| Compound | Space group | Case | Method | Result | experiment |
|---|---|---|---|---|---|
| MnPS3 | C2/m | +1.8% shear strain between [010] and [100] | rev-vdW-DF2 | largest spin moment on one atom 4.155 μB; energy relative to the unstrained cell 0.657 meV/atom; shear stress 0.595 GPa | unstrained MnPS3 (C2/m): ordered moment = 4.43 μB (for Mn, by neutron diffraction) |
| SnSiMoO6 | R3 | - | MS2 | largest spin moment on one atom 1.691 μB | - |
| rhombohedral BiFeO3 | R3c | at 6 GPa | PBE | largest spin moment on one atom 3.652 μB | BiFeO3 (R3c) at ambient pressure: ordered moment = 3.8 μB (for Fe, approximate) |
| VSSe | - | isolated sheet, -0.5% biaxial strain in its plane | PBE+U | largest spin moment on one atom 1.302 μB; energy relative to the unstrained cell 0.522 meV/atom; mean in-plane stress, positive in tension -0.496 N/m | - |
| VP2O7 | P21 | +2.4% biaxial strain in the (100) plane | HSE06 | largest spin moment on one atom 0.815 μB | - |
| tolbachite (CuCl2) | - | +3% shear strain between [100] and [010] | PBEsol | largest spin moment on one atom 0.479 μB | CuCl2 (C2/m): ordered moment = 0.5 μB (for Cu, at 2 K, by neutron diffraction, on a powder) |
| Ag4CoNi3O8 | C2/m, #12 | - | PBE+U | largest spin moment on one atom 1.700 μB | - |
| BaAgNi2F7 | Imma, #74 | - | PBE+U | largest spin moment on one atom 1.840 μB | - |
| Cd2Ni2Ta2O9 | P-3c1, #165 | - | r2SCAN | largest spin moment on one atom 1.690 μB | - |
| Sr2RuPbO6 | I4/m, #87 | - | PBEsol | largest spin moment on one atom 1.629 μB | - |
| FeCrGaO4 | Imma, #74 | - | PBE+U | largest spin moment on one atom 3.710 μB | - |
| Mn2PI | R-3m, #166 | - | r2SCAN | largest spin moment on one atom 4.067 μB | - |
| VAl3O6 | R3, #146 | -2% biaxial strain in the (0001) plane | PBE | largest spin moment on one atom 1.473 μB; mean in-plane stress, positive in tension -10.16 GPa | - |
| karelianite (V2O3) | - | -1.5% uniaxial strain along [0001] | PBE | largest spin moment on one atom 1.060 μB; energy relative to the unstrained cell 1.817 meV/atom; uniaxial stress, positive in tension -3.688 GPa | unstrained V2O3 (R-3c): ordered moment = 1.2 μB (for V) |
| NaCo3Ge2 | P6/mmm, #191 | - | PBE | largest spin moment on one atom 0.740 μB | - |
| BaFe2P2O8 | P-1, #2 | +2.4% uniaxial strain along [010] | LDA+U | largest spin moment on one atom 3.650 μB | unstrained BaFe2P2O8 (R-3): ordered moment = 5 μB (for Fe, powder neutron diffraction) |
| CrNiO3 | R-3, #148 | - | r2SCAN | largest spin moment on one atom 2.530 μB | - |
| NiGaF5 | Cmcm, #63 | - | r2SCAN | largest spin moment on one atom 1.790 μB | - |
| FeCr2O4 | Fd-3m | +2% biaxial strain in the (001) plane | HSE03 | largest spin moment on one atom 3.277 μB | - |
| WV2MoO10 | P-4, #81 | +2% uniaxial strain along [100], other dimensions held | PBEsol | largest spin moment on one atom 0.553 μB; energy relative to the unstrained cell 1.347 meV/atom; uniaxial stress, positive in tension 2.213 GPa | - |
| Rb3LiV2O7 | C2221 | - | r2SCAN | largest spin moment on one atom 0.000 μB | - |
| V2S2O11 | C2/c, #15 | - | r2SCAN | largest spin moment on one atom 0.000 μB | - |
| B1 NdS | - | +2.4% uniaxial strain along [001], other dimensions held | HSE06 | largest spin moment on one atom 3.049 μB | - |
| MnZnTe2 | Cm, #8 | - | PBE | largest spin moment on one atom 4.032 μB | - |